Simulation summary

| crystal | symmetry | case | functional | volume [Å³/atom] | expt. |
|---|---|---|---|---|---|
| tetragonal lanthanum arsenate | I41/a, #88 | - | hybrid DFT (HSE06) | 13.3 | - |
| trigonal In4NPAs2 | P3m1, #156 | (10-10) plane strained biaxially by +3% | r2SCAN+SOC | 25.2 | - |
| tetragonal Cs3RbCa4As2Sb2 | I4mm, #107 | - | DFT (r2SCAN) | 39.8 | - |
| Si2CGe | Fmm2 | -2.4% uniaxial strain along [001] | MACE-MPA-0 (machine-learned potential) | 16.1 | - |
| trigonal InSiS3 | P-31m, #162 | - | DFT (LDA) | 20.7 | - |
| orthorhombic WAlO4 | Cmmm, #65 | (001) plane strained biaxially by -1% | hybrid DFT (HSE06) | 9.7 | unstrained WAlO4 (C2/m): volume = 9.78 Å³/atom (diffraction) |
| orthorhombic AgHg2InTe2Se2 | Fmm2, #42 | - | PET-MAD-S 1.6 (machine-learned potential) | 31.7 | - |
| Mg2ZnTe3 | P-3m1 | - | DFT (PBEsol) | 24.8 | - |
| orthorhombic Cu2HgZrSe2Te2 | Fmm2, #42 | - | PET-OMat-S (machine-learned potential) | 27.9 | - |
| cubic ScCdPt4 | F-43m, #216 | - | DFT (r2SCAN) | 17.4 | - |
| KAgZn3S4 | Cm | - | DFT (LDA) | 20.3 | - |
| orthorhombic Ca2SnS3 | Immm, #71 | - | PET-OMAD-S (machine-learned potential) | 23.0 | - |
| rhombohedral NaIF6 | R-3, #148 | - | r2SCAN-L | 15.3 | - |
| double perovskite Ba2ScTaO6 | Fm-3m | - | DFT (r2SCAN) | 14.0 | - |
| tetragonal TiPd2Zn | P4/mmm, #123 | - | PET-OMAD-S (machine-learned potential) | 14.6 | - |
| tetragonal RbK3In4Pb2Sn2 | I4mm, #107 | - | DFT (r2SCAN) | 34.9 | - |